DFT results

Q: What does DFT (PBE) give for Au$_2$PbPSb (No. 38) ((001) biaxial strain, ε$_∥$ = +4.5%, ε$_⊥$ = 0)?
A: The avg. NN distance r$_{NN}$ is 2.578 Å, the shortest Sb–X distance (X in the first shell) is 2.608 Å and the longest center-to-vertex distance in the Sb coordination polyhedron is 2.708 Å.

Q: What does rSCAN give for ZrTiMoN$_3$ (No. 156)?
A: The calculated band gap is 0.00 eV.

Task: estimate the DFT (PBE) result for GeSiC2 (P-6m2) (+1% uniaxial strain along [0001], other dimensions held).
Answer: calculated minimum direct band gap 1.562 eV

Q: What does DFT (PBEsol) give for PbSbAsO$_6$ (No. 149) (ε$_{biax}$ = +2.4% in the (0001) plane)?
A: The out-of-plane strain normal to (0001) is -2.453 %.

Q: What does DFT (PBE) give for In$_2$SeS (No. 31) (P = 4 GPa)?
A: The longest center-to-vertex distance in the S coordination polyhedron is 2.621 Å and the ΔV/V$_0$ is -14.58 %.

As measured, MgSiN2 (Pna21) has a smallest direct gap of 6.35 eV (film, optical transmittance).
Task: estimate the PW91 result for chalcopyrite MgSiN$_2$.
Answer: calculated minimum direct band gap 3.726 eV

Q: What does DFT (r2SCAN) give for HfTa2C2Si (P-3m1)?
A: The density of states within about 0.2 eV of the Fermi energy is 0.544 states/eV per atom.

Task: estimate the DFT (PBE) result for CdZnO$_2$ (No. 160) ((10-10) biaxial strain, ε$_∥$ = +3%, ε$_⊥$ = 0).
Answer: elastic strain energy 18.76 meV/atom and ⟨σ$_∥$⟩ (tension positive) 6.496 GPa

Q: What does PET-MAD-S 1.6 (machine-learned potential) give for InAlO$_3$ (No. 155) (ε$_{biax}$ = +2% in the (10-10) plane)?
A: The elastic strain energy is 9.118 meV/atom and the ⟨σ$_∥$⟩ (tension positive) is 6.688 GPa.

Q: What does DFT (LDA) give for In$_2$GaAlP$_4$ (No. 160) (P = 1 GPa)?
A: The cell volume per atom is 22.0 Å³/atom.

Task: estimate the DFT (r2SCAN) result for Na$_2$MgC$_2$O$_6$ (No. 148) (P = 7.5 GPa).
Answer: static dielectric constant κ 5.6

Q: What does DFT (PBEsol) give for LuSi$_2$NbO$_8$ (No. 119) (ε$_{biax}$ = +2.4% in the (100) plane)?
A: The calculated minimum direct band gap is 2.834 eV.

Task: estimate the DFT (PBE) result for Nb$_3$Si (No. 221) (remark: doubtful).
Answer: density of states within about 0.2 eV of the Fermi energy 0.957 states/eV per atom

Q: What does PBE+D3(BJ) give for LiCuBr2 (P-4m2) (remark: without LO-TO splitting)?
A: The highest-frequency Γ mode without LO–TO splitting is 341 cm-1.

Task: estimate the DFT (LDA) result for In$_2$AlNAs$_2$ (No. 44).
Answer: calculated band gap 0.00 eV

Q: What does DFT (PBEsol) give for HfZr$_3$N$_4$ (No. 65) (ε$_{biax}$ = +0.8% in the (010) plane)?
A: The density of states within about 0.2 eV of the Fermi energy is 0.324 states/eV per atom, the elastic strain energy is 3.114 meV/atom and the ⟨σ$_∥$⟩ (tension positive) is 5.112 GPa.